DFT results

Formula; Symmetry; Case; Theory; Calculated smallest direct gap [eV]; observed
NaCl-type LiBr; -; -; r2SCAN; 5.87; band gap 7.6 eV (rock salt, mostly low-temperature values)
monoclinic KClO3; P21/m; -; HSE06; 7.40; band gap 8.0 eV (reflection and photoemission yield spectra)
orthorhombic CsGeB3O7; Pna2_1; -; HSEsol; 6.74; band gap 5.76 eV
cubic FeS2; -; using the r²SCAN-relaxed structure; r2SCAN0; 3.26; -
chalcostibite CuSbS2; -; structure relaxed with r2SCAN+rVV10; TASK; 1.42; smallest direct gap 1.6 eV (300 K, optical absorption)
La2ZrS5; Pnma; on the r2SCAN structure; r2SCANh; 1.96; -
La3CuO2S3; Pnma; -; r2SCAN+rVV10; 1.19; -
cubic GaSb; -; structure relaxed with r2SCAN+rVV10; G0W0 from r2SCAN; 1.03; band gap 0.73 eV (zincblende, 300 K)
monoclinic Pb2Nb2O3(SeO3)4; C2/c; using the r²SCAN-relaxed structure; an optimally tuned hybrid with spin-orbit coupling; 4.51; -
tetragonal Sr3Cu2Sc2O5S2; I4/mmm; using the r²SCAN-relaxed structure; r2SCAN0; 4.16; band gap 3.14 eV (undoped)
γ-Ge3N4; Fd-3m; using the r²SCAN-relaxed structure; GLLB-SC; 3.63; -
chalcopyrite AgAlTe2; -; structure relaxed with r2SCAN+rVV10; PBE0; 2.74; band gap 2.27 eV (chalcopyrite, 300 K)